Calculated properties

According to the learned potential PET-MAD, at its own relaxed structure and not DFT's, Y4GaN5 (Cmcm) has a mean atomic volume of the MLFF-optimized structure of 14.35 A^3/atom, a formation energy from a machine learning potential at its own optimized geometries of -1.541 eV/atom and a ΔE$_{MLIP}$ vs. competing phases (all phases MLIP-relaxed) of 172 meV/atom.

As measured, AuMg2 (Pnma) has a volume of 19.01 Å³/atom (diffraction). According to the learned potential PET-MAD, at its own relaxed structure and not DFT's, AuMg$_{2}$ (#62) has a mean atomic volume of the MLFF-optimized structure of 18.98 A^3/atom, a formation energy from a machine learning potential at its own optimized geometries of -0.521 eV/atom and a ΔE$_{MLIP}$ vs. competing phases (all phases MLIP-relaxed) of -19 meV/atom.

At the the learned potential PET-MAD, at its own relaxed structure and not DFT's level, Cl$_{6}$GeInRb (#2) shows a mean atomic volume of the MLFF-optimized structure of 31.29 A^3/atom, a formation energy from a machine learning potential at its own optimized geometries of -1.442 eV/atom and a ΔE$_{MLIP}$ vs. competing phases (all phases MLIP-relaxed) of 21 meV/atom.

According to the learned potential PET-MAD, at its own relaxed structure and not DFT's, LaN$_{2}$Zr (#99) has a mean atomic volume of the MLFF-optimized structure of 15.68 A^3/atom, a formation energy from a machine learning potential at its own optimized geometries of -1.554 eV/atom and a ΔE$_{MLIP}$ vs. competing phases (all phases MLIP-relaxed) of 235 meV/atom.

According to the learned potential PET-MAD, at its own relaxed structure and not DFT's, SiTiZr (#139) has a mean atomic volume of the MLFF-optimized structure of 17.75 A^3/atom, a formation energy from a machine learning potential at its own optimized geometries of -0.816 eV/atom and a ΔE$_{MLIP}$ vs. competing phases (all phases MLIP-relaxed) of 19 meV/atom.

According to the learned potential PET-OMATPES, at its own relaxed structure and not DFT's, Al$_{2}$Mn (#129) has a mean atomic volume of the MLFF-optimized structure of 14.14 A^3/atom, a formation energy from a machine learning potential at its own optimized geometries of -0.289 eV/atom and a ΔE$_{MLIP}$ vs. competing phases (all phases MLIP-relaxed) of 3 meV/atom.

At the the learned potential PET-MAD, at its own relaxed structure and not DFT's level, N$_{4}$Nb$_{2}$ScZn (#160) shows a mean atomic volume of the MLFF-optimized structure of 10.96 A^3/atom, a formation energy from a machine learning potential at its own optimized geometries of -1.284 eV/atom and a ΔE$_{MLIP}$ vs. competing phases (all phases MLIP-relaxed) of 56 meV/atom.

In the lab, Sb2Te3 (R-3m) shows a volume of 31.97 Å³/atom (302 K, diffraction). In the lab, Sb2Te3 (trigonal, R-3m) shows a formation enthalpy of -57 kJ/mol. At the the learned potential PET-MAD, at its own relaxed structure and not DFT's level, Sb$_{2}$Te$_{3}$ (#11) shows a mean atomic volume of the MLFF-optimized structure of 35.27 A^3/atom, a formation energy from a machine learning potential at its own optimized geometries of -0.102 eV/atom and a ΔE$_{MLIP}$ vs. competing phases (all phases MLIP-relaxed) of 54 meV/atom.

According to the learned potential PET-MAD, at its own relaxed structure and not DFT's, Pt2P (Pna21) has a mean atomic volume of the MLFF-optimized structure of 16.09 A^3/atom, a formation energy from a machine learning potential at its own optimized geometries of -0.397 eV/atom and a ΔE$_{MLIP}$ vs. competing phases (all phases MLIP-relaxed) of 81 meV/atom.

Experiment gives V4Zn5 (I4/mmm) a volume of 14.22 Å³/atom (diffraction). At the the learned potential PET-OMATPES, at its own relaxed structure and not DFT's level, V$_{4}$Zn$_{5}$ (#139) shows a mean atomic volume of the MLFF-optimized structure of 13.65 A^3/atom, a formation energy from a machine learning potential at its own optimized geometries of -0.087 eV/atom and a ΔE$_{MLIP}$ vs. competing phases (all phases MLIP-relaxed) of 4 meV/atom.

According to the learned potential PET-MAD, at its own relaxed structure and not DFT's, O$_{13}$W$_{3}$Zn$_{7}$ (#1) has a mean atomic volume of the MLFF-optimized structure of 12.25 A^3/atom, a formation energy from a machine learning potential at its own optimized geometries of -1.714 eV/atom and a ΔE$_{MLIP}$ vs. competing phases (all phases MLIP-relaxed) of 130 meV/atom.

When Sc2Te3 (Fddd) is measured, the volume is 29.41 Å³/atom (298 K, diffraction). According to the learned potential PET-MAD, at its own relaxed structure and not DFT's, Sc$_{2}$Te$_{3}$ (#151) has a mean atomic volume of the MLFF-optimized structure of 30.20 A^3/atom, a formation energy from a machine learning potential at its own optimized geometries of -1.412 eV/atom and a ΔE$_{MLIP}$ vs. competing phases (all phases MLIP-relaxed) of 49 meV/atom.

According to the learned potential PET-MAD, at its own relaxed structure and not DFT's, SiTe2 (Ibam) has a mean atomic volume of the MLFF-optimized structure of 37.39 A^3/atom, a formation energy from a machine learning potential at its own optimized geometries of -0.105 eV/atom and a ΔE$_{MLIP}$ vs. competing phases (all phases MLIP-relaxed) of 22 meV/atom.

At the the learned potential PET-MAD, at its own relaxed structure and not DFT's level, Ca$_{4}$H$_{10}$O$_{19}$Si$_{4}$Zr (#1) shows a mean atomic volume of the MLFF-optimized structure of 10.35 A^3/atom, a formation energy from a machine learning potential at its own optimized geometries of -2.393 eV/atom and a ΔE$_{MLIP}$ vs. competing phases (all phases MLIP-relaxed) of 45 meV/atom.

According to the learned potential PET-MAD, at its own relaxed structure and not DFT's, BeSnN2 (P-4m2) has a mean atomic volume of the MLFF-optimized structure of 11.16 A^3/atom, a formation energy from a machine learning potential at its own optimized geometries of -0.399 eV/atom and a ΔE$_{MLIP}$ vs. competing phases (all phases MLIP-relaxed) of 113 meV/atom.

According to the learned potential PET-MAD, at its own relaxed structure and not DFT's, MgP$_{2}$Pt (#4) has a mean atomic volume of the MLFF-optimized structure of 19.03 A^3/atom, a formation energy from a machine learning potential at its own optimized geometries of -0.669 eV/atom and a ΔE$_{MLIP}$ vs. competing phases (all phases MLIP-relaxed) of 150 meV/atom.

According to the learned potential PET-MAD, at its own relaxed structure and not DFT's, N$_{2}$Rb (#63) has a mean atomic volume of the MLFF-optimized structure of 20.30 A^3/atom, a formation energy from a machine learning potential at its own optimized geometries of -0.172 eV/atom and a ΔE$_{MLIP}$ vs. competing phases (all phases MLIP-relaxed) of 40 meV/atom.

At the the learned potential PET-MAD, at its own relaxed structure and not DFT's level, Al$_{4}$Ca$_{3}$ (#71) shows a mean atomic volume of the MLFF-optimized structure of 25.20 A^3/atom, a formation energy from a machine learning potential at its own optimized geometries of -0.258 eV/atom and a ΔE$_{MLIP}$ vs. competing phases (all phases MLIP-relaxed) of 63 meV/atom.

According to the learned potential PET-MAD, at its own relaxed structure and not DFT's, SrTe2 (Immm) has a mean atomic volume of the MLFF-optimized structure of 36.64 A^3/atom, a formation energy from a machine learning potential at its own optimized geometries of -1.121 eV/atom and a ΔE$_{MLIP}$ vs. competing phases (all phases MLIP-relaxed) of 264 meV/atom.

At the the learned potential PET-MAD, at its own relaxed structure and not DFT's level, PZr$_{2}$ (#62) shows a mean atomic volume of the MLFF-optimized structure of 18.78 A^3/atom, a formation energy from a machine learning potential at its own optimized geometries of -1.211 eV/atom and a ΔE$_{MLIP}$ vs. competing phases (all phases MLIP-relaxed) of 11 meV/atom.

At the the learned potential PET-MAD, at its own relaxed structure and not DFT's level, CaN$_{2}$ (#139) shows a mean atomic volume of the MLFF-optimized structure of 12.79 A^3/atom, a formation energy from a machine learning potential at its own optimized geometries of -0.627 eV/atom and a ΔE$_{MLIP}$ vs. competing phases (all phases MLIP-relaxed) of 8 meV/atom.

According to the learned potential PET-OMATPES, at its own relaxed structure and not DFT's, Fe$_{3}$LaSi$_{2}$ (#194) has a mean atomic volume of the MLFF-optimized structure of 16.39 A^3/atom, a formation energy from a machine learning potential at its own optimized geometries of -0.428 eV/atom and a ΔE$_{MLIP}$ vs. competing phases (all phases MLIP-relaxed) of -5 meV/atom.

According to the learned potential PET-MAD, at its own relaxed structure and not DFT's, Al$_{2}$S$_{4}$Te (#12) has a mean atomic volume of the MLFF-optimized structure of 26.87 A^3/atom, a formation energy from a machine learning potential at its own optimized geometries of -0.801 eV/atom and a ΔE$_{MLIP}$ vs. competing phases (all phases MLIP-relaxed) of 88 meV/atom.

According to the learned potential PET-MAD, at its own relaxed structure and not DFT's, La$_{3}$O$_{6}$Ti (#14) has a mean atomic volume of the MLFF-optimized structure of 14.60 A^3/atom, a formation energy from a machine learning potential at its own optimized geometries of -3.536 eV/atom and a ΔE$_{MLIP}$ vs. competing phases (all phases MLIP-relaxed) of 67 meV/atom.

According to the learned potential PET-MAD, at its own relaxed structure and not DFT's, OZr$_{2}$ (#58) has a mean atomic volume of the MLFF-optimized structure of 15.84 A^3/atom, a formation energy from a machine learning potential at its own optimized geometries of -2.007 eV/atom and a ΔE$_{MLIP}$ vs. competing phases (all phases MLIP-relaxed) of -11 meV/atom.

According to the learned potential PET-MAD, at its own relaxed structure and not DFT's, Sr4C3S2 (Cmcm) has a mean atomic volume of the MLFF-optimized structure of 23.70 A^3/atom, a formation energy from a machine learning potential at its own optimized geometries of -1.123 eV/atom and a ΔE$_{MLIP}$ vs. competing phases (all phases MLIP-relaxed) of 84 meV/atom.

According to the learned potential PET-MAD, at its own relaxed structure and not DFT's, Ta6Si (Cmmm) has a mean atomic volume of the MLFF-optimized structure of 17.54 A^3/atom, a formation energy from a machine learning potential at its own optimized geometries of -0.125 eV/atom and a ΔE$_{MLIP}$ vs. competing phases (all phases MLIP-relaxed) of 144 meV/atom.

According to the learned potential PET-OMATPES, at its own relaxed structure and not DFT's, AlCrSe$_{3}$ (#12) has a mean atomic volume of the MLFF-optimized structure of 21.91 A^3/atom, a formation energy from a machine learning potential at its own optimized geometries of -0.923 eV/atom and a ΔE$_{MLIP}$ vs. competing phases (all phases MLIP-relaxed) of 83 meV/atom.

In the lab, SiS2 (I-42d) shows a volume of 21.34 Å³/atom (diffraction). In the lab, SiS2 (Ibam) shows a formation enthalpy of -250.6 kJ/mol (298 K). At the the learned potential PET-MAD, at its own relaxed structure and not DFT's level, SiS2 (Cmmm) shows a mean atomic volume of the MLFF-optimized structure of 24.38 A^3/atom, a formation energy from a machine learning potential at its own optimized geometries of -0.712 eV/atom and a ΔE$_{MLIP}$ vs. competing phases (all phases MLIP-relaxed) of 47 meV/atom.

At the the learned potential PET-MAD, at its own relaxed structure and not DFT's level, Al$_{2}$C$_{5}$Ca$_{3}$ (#2) shows a mean atomic volume of the MLFF-optimized structure of 14.00 A^3/atom, a formation energy from a machine learning potential at its own optimized geometries of -0.255 eV/atom and a ΔE$_{MLIP}$ vs. competing phases (all phases MLIP-relaxed) of 52 meV/atom.

According to the learned potential PET-MAD, at its own relaxed structure and not DFT's, As$_{4}$Ba$_{3}$CuLa (#14) has a mean atomic volume of the MLFF-optimized structure of 30.94 A^3/atom, a formation energy from a machine learning potential at its own optimized geometries of -1.088 eV/atom and a ΔE$_{MLIP}$ vs. competing phases (all phases MLIP-relaxed) of 212 meV/atom.

At the the learned potential PET-MAD, at its own relaxed structure and not DFT's level, AsCs$_{2}$K (#216) shows a mean atomic volume of the MLFF-optimized structure of 39.12 A^3/atom, a formation energy from a machine learning potential at its own optimized geometries of -0.405 eV/atom and a ΔE$_{MLIP}$ vs. competing phases (all phases MLIP-relaxed) of 41 meV/atom.